1. La3YO6 (Cm, monoclinic): HSE theoretical band gap 5.38 eV
2. Cs3NbSeTe3 (R3m, rhombohedral): PET-OMat-S (machine-learned potential) (remark: without LO-TO splitting) highest zone-center phonon 309 cm-1
3. LaBN2 (R-3m, rhombohedral), under biaxial strain of -2.25% in the (10-10) plane, other dimensions fixed: DFT-LDA theoretical band gap 2.55 eV
4. NiNb2O6 (C2/m): GGA-PBEsol volume 11.8 Å³/atom [measured: NiNb2O6 (Pbcn): volume = 11.16 Å³/atom (diffraction)]
5. CsIrTe2 (R-3m, rhombohedral): mBJ hole mass (harmonic mean over directions) 0.883 m_e
6. Sc3HfSb2C2 (P3m1, trigonal): LAK density of states within about 0.2 eV of the Fermi level 0.469 states/eV per atom
7. WMo8 (I4/mmm, tetragonal): PET-MAD-S 1.6 (machine-learned potential) formation energy 0.00 eV/atom
8. Ti2PtPdIn2 (P-6m2, hexagonal): r²SCAN formation energy -0.58 eV/atom